Computed values

graphite (C) (space group P6$_{3}$/mmc), (0001) biaxial strain, ε = +1%; r²SCAN+rVV10; lowest q = 0 optical phonon frequency ν$_{opt}$ (minus sign if imaginary) 46.73 cm-1
wurtzite Si$_{0.5}$Ge$_{0.5}$ (space group P6$_{3}$mc), -2% uniaxial strain parallel to [1-100]; DFT (LDA); energy difference ΔE with respect to the unstrained lattice 4.317 meV atom⁻¹; uniaxial stress σ (positive in tension) -3.364 GPa
O$_{2}$S$_{2}$Sr$_{2}$Ta (space group Imm2); DFT-r2SCAN; DOS within ~0.2 eV of E$_{F}$ 0.389 states/eV per atom
CoCu$_{2}$F$_{6}$ (space group P-3m1); PBE+U; cell volume per atom 12 Å^3/atom
MoNbAg2Al4 (space group Pmm2), -1.6% biaxial strain in the (100) plane; PET-MAD-S 1.6 (machine-learned potential); energy difference ΔE with respect to the unstrained lattice 5.520 meV atom⁻¹; mean in-plane stress (negative in compression) -3.623 GPa
Cs$_{2}$K$_{3}$NaO$_{2}$Te (space group P-4m2); MACE-MPA-0 (machine-learned potential); G$_{H}$ 7.57 GPa; Hill-averaged Young's modulus 19.83 GPa; elastic modulus C$_{11}$ 31.17 GPa; elastic modulus C$_{12}$ 6.92 GPa; elastic modulus C$_{13}$ 12.23 GPa; elastic modulus C$_{33}$ 31.21 GPa
Au6STeCl2 (space group C2); DFT-PBE (remark: doubtful); DOS within ~0.2 eV of E$_{F}$ 0.102 states/eV per atom
AgAl$_{2}$Cu (space group P-6m2); DFT-PBEsol; DOS within ~0.2 eV of E$_{F}$ 0.254 states/eV per atom; ⟨v$_{F}$⟩ 8.884 10⁵ m/s
HfSe$_{6}$VZr, atomically thin sheet, in-plane strain: +0.5%, biaxial; DFT-PBEsol; average nearest-neighbor distance ⟨d$_{NN}$⟩ 2.675 angstrom; distance between the outermost atomic planes 10.69 angstrom; shortest Se–X distance (X in the first shell) 2.578 angstrom; maximum first-shell bond length around selenium 2.970 angstrom
FeO$_{4}$P-II, FM state; DFT-HSE06; magnetic moment per atom 0.8 μ_B/atom
InScO3 (space group P3m1); mBJ (remark: doubtful); directionally averaged hole effective mass (harmonic mean) 1.583 m_0
potarite (HgPd) (space group P4/mmm), (001) biaxial strain, ε = +3%; AM05; cell volume per atom 17 Å^3/atom [experiment: unstrained HgPd (P4/mmm): volume = 16.95 Å³/atom (diffraction)]
Fe2RuPd2Ni3 (space group Pmm2), +1.5% biaxial strain in the (010) plane; DFT-PBE; cell volume per atom 13 Å^3/atom
Co$_{6}$Ge$_{6}$Ti (space group P6/mmm), (0001) biaxial strain, ε = -3%; DFT (LDA); computed E$_{g}$ 0.0 eV
CaO$_{3}$Ti (space group Pm-3m); PET-OMat-S+D3(BJ) (machine-learned potential) (remark: without LO-TO splitting); top zone-centre optical mode 584 cm-1
cadmoselite (CdSe), -3% uniaxial strain parallel to [0001]; DFT-PBEsol; cell volume per atom 28 Å^3/atom [experiment: unstrained CdSe (P63mc): volume = 28.05 Å³/atom (diffraction)]